{"compound": "RaYF₅", "space_group": "#15", "method": "r2SCAN", "Bader partial charge averaged over Ra sites [e]": 1.78, "Bader partial charge averaged over Y sites [e]": 2.41, "Bader partial charge averaged over F sites [e]": -0.84}
{"compound": "ScRh₂Ge", "space_group": "#139", "method": "r2SCAN", "reflectance at a wavelength of 450 nm [%]": 46, "reflectance at a wavelength of 550 nm [%]": 47, "reflectance at a wavelength of 633 nm [%]": 50, "reflectance at a wavelength of 650 nm [%]": 51}
{"compound": "Ni₂VSe₄", "space_group": "#111", "method": "r²SCAN+rVV10", "absolute value of the nuclear quadrupole coupling constant of vanadium [MHz]": 1.64, "highest NQR transition frequency for V [MHz]": 0.352, "electric field gradient (EFG) V_zz at selenium nuclei [×10²¹ V/m²]": -12.0, "η_Q(Se)": 0.41}
{"compound": "Sr2MgSn6", "space_group": "P-3m1", "method": "r2SCAN", "Fermi-level density of states [per eV per atom]": 0.41}
{"compound": "MgPd₂Al", "space_group": "#225", "method": "r2SCAN", "reflectance at a wavelength of 450 nm [%]": 31, "reflectance at a wavelength of 550 nm [%]": 60, "reflectance at a wavelength of 633 nm [%]": 80, "reflectance at a wavelength of 650 nm [%]": 83}
{"compound": "BaTa4S8", "space_group": "P-1", "method": "r²SCAN+rVV10", "unscreened plasma frequency [eV]": 2.30, "rms electron group velocity at E_F [×10⁵ m/s]": 3.38, "electrical resistivity times electron MFP [×10⁻¹⁶ Ω m²]": 32.4, "minimum plasma frequency [eV]": 0.32, "highest plasma frequency ω_p in any direction [eV]": 3.08, "figure of merit ρλ along the optimal transport axis [×10⁻¹⁶ Ω m²]": 18.5}
{"compound": "CrPd₂Pt", "space_group": "#123", "method": "r2SCAN", "volume per atom [Å^3/atom]": 14.8}
{"compound": "C₁₅H₁₃NO₂", "space_group": "#2", "method": "r²SCAN+rVV10", "mean atoms-in-molecules (AIM) basin volume for C [Å³]": 10.3, "mean atoms-in-molecules (AIM) basin volume for H [Å³]": 6.3, "mean atoms-in-molecules (AIM) basin volume for O [Å³]": 16.8, "mean atoms-in-molecules (AIM) basin volume for N [Å³]": 7.1}
{"compound": "thallium monosulfide", "space_group": "#166", "method": "r²SCAN+rVV10", "remark": "metallic, and in good metals electrons carry most of the heat", "ratio of bulk to shear moduli (K/G)": 3.57, "longitudinal acoustic velocity [km/s]": 2.93, "transverse elastic wave velocity v_t [km/s]": 1.33, "mean sound velocity v_m [km/s]": 1.49, "Debye temperature [K]": 153, "κ_L,min [W m⁻¹ K⁻¹]": 0.37}
{"compound": "RbVH₂Cl₈", "space_group": "#2", "method": "r²SCAN+rVV10", "distance to the convex hull [meV atom⁻¹]": 18, "cohesive energy of the solid [eV per atom]": 2.99, "ρ [g/cm³]": 2.57}
{"compound": "Ba₃NiSb₂O₉", "space_group": "#164", "method": "r²SCAN+U", "Sb 5p electron count per atom (filled states)": 1.1, "antimony 5p band centre (filled states only, valence band top at zero) [eV]": -4.62, "O 2p electron count per atom (filled states)": 5.2, "oxygen 2p band centre (filled states only, valence band top at zero) [eV]": -1.93}
{"compound": "hexagonal Li3P", "space_group": "P63/mmc", "method": "r2SCAN", "band gap pressure coefficient [meV/GPa]": -36.9, "calculated change in band gap per unit volumetric strain [eV]": 1.52, "calculated hydrostatic deformation potential of the lowest direct gap (dE/d ln V) [eV]": 0.21, "incompressibility K [GPa]": 41.2, "measured": "bulk modulus = 30 GPa (hexagonal Na3As-type, powder, 300 K, XRD pressure-volume data)"}